Compound	Space group	Case	Functional	Remark	Result	experiment
C16H12N8O2	P-1, No. 2	-	r²SCAN+D3(BJ)	doubtful: two programs disagree under rVV10	unit-cell edge length b 7.520 Å	-
C8H12S4	P-1, No. 2	-	HSE06+D3	doubtful: two programs disagree under rVV10	unit-cell edge length b 6.796 Å	-
C8H9NSe	P-1, No. 2	pressure: 1.5 GPa	r²SCAN+D3(BJ)	-	unit-cell edge length b 7.923 Å; unit cell dimension c 7.968 Å; mass density 1.885 g/cm^3; mean nearest-neighbor separation 1.149 Å; shortest C nearest-neighbour distance 1.080 Å; distance from C to its farthest first-shell neighbor 1.495 Å	-
C18H12N2O2	C2, No. 5	pressure: 6 GPa	r²SCAN+D3(BJ)	doubtful: two programs disagree under rVV10	unit-cell edge length b 7.831 Å	-
C18H24N2O4	P-1, No. 2	-	HSE06+D3	-	unit-cell edge length b 6.829 Å; unit cell dimension c 12.10 Å; mass density 1.332 g/cm^3; mean nearest-neighbor separation 1.126 Å; shortest O nearest-neighbour distance 1.014 Å; distance from O to its farthest first-shell neighbor 1.276 Å	a = 5.226, b = 6.893, c = 12.162 Å (single crystal, 93 K, single-crystal X-ray diffraction, on the paper's own axes)
C7H8Se	P2_1, No. 4	pressure: 2 GPa	r²SCAN+D3(BJ)	-	unit-cell edge length b 4.673 Å; unit cell dimension c 11.95 Å; mass density 1.920 g/cm^3; mean nearest-neighbor separation 1.151 Å; shortest H nearest-neighbour distance 1.078 Å; distance from H to its farthest first-shell neighbor 1.477 Å	-
C3H6N10O3	P1, No. 1	pressure: 4 GPa	r²SCAN+D3(BJ)	-	unit-cell edge length b 6.730 Å; unit cell dimension c 7.170 Å; mass density 2.152 g/cm^3; mean nearest-neighbor separation 1.187 Å; shortest O nearest-neighbour distance 0.994 Å; volume strain εV -12.41 %	C3H6N10O3 (P1): a = 3.994, b = 6.999, c = 7.979 Å (single crystal, 296 K, single-crystal XRD, on the paper's own axes)
C6H8N2O2	P2_1/c, No. 14	-	r²SCAN+D3(BJ)	-	unit-cell edge length b 8.889 Å; unit cell dimension c 8.803 Å; mass density 1.533 g/cm^3; mean nearest-neighbor separation 1.163 Å; lattice parameter β (conventional cell) 101.8 °; distance from N to its farthest first-shell neighbor 1.371 Å	a = 3.997, b = 8.918, c = 8.925 Å (single crystal, 173 K, single-crystal X-ray diffraction, on the paper's own axes)